First-principles data

| crystal | space group | case | functional | remark | highest phonon wavenumber at q = 0 (without LO–TO splitting) [cm-1] | experimental value |
|---|---|---|---|---|---|---|
| ReMoS₄ | P6̄m2 | - | rev-vdW-DF2 | without LO-TO splitting | 452 | - |
| BaCaTi2O6 | P4/mmm | - | PET-MAD-S 1.6+D3(BJ) (machine-learned potential) | without LO-TO splitting | 780 | - |
| periclase (magnesia) | - | -1.5% biaxial strain in the (111) plane | r2SCAN meta-GGA | without LO-TO splitting | 424 | unstrained MgO (rocksalt, Fm-3m): highest zone-centre phonon = 401 cm⁻¹ (powder, IR absorption) |
| SnZrO₃ | R3m | - | GGA-PBEsol | without LO-TO splitting | 584 | - |
| SrBaZr₂O₆ | I4̄2m | - | MACE-MPA-0 (machine-learned potential) | without LO-TO splitting | 745 | - |
| RuNiAl₂ | P4/mmm | +1.6% biaxial strain in the (001) plane | GGA-PBE | without LO-TO splitting | 381 | - |
| SiSn | C2/c | -0.5% biaxial strain in the (001) plane | GFN1-xTB (tight binding) | without LO-TO splitting | 521 | - |
| Sn₄Se₅S₃ | Cm | +4.5% uniaxial strain along [001] | PBE+D3(BJ) | without LO-TO splitting | 299 | - |